Calculated properties

We ran r2SCAN+rVV10+SOC on Cd substituting for In in InGa3N2Sb2 [C2] (1 in 4) and found that its near-Fermi-level density of states (DOS, window half-width ≈ 0.4 eV) is 0.183 states/eV per atom. We ran DFT (PBEsol) on Al-site Zn in gadolinium aluminate perovskite (1/8 substitution) and found that its calculated largest spacing between adjacent energy levels near the Fermi level is 3.244 eV and its calculated energy separation between the highest filled and lowest empty states is 0.000 eV. Measurements on undoped GdAlO3 (Pnma) find an optical gap of 7.08 eV (host exciton energy).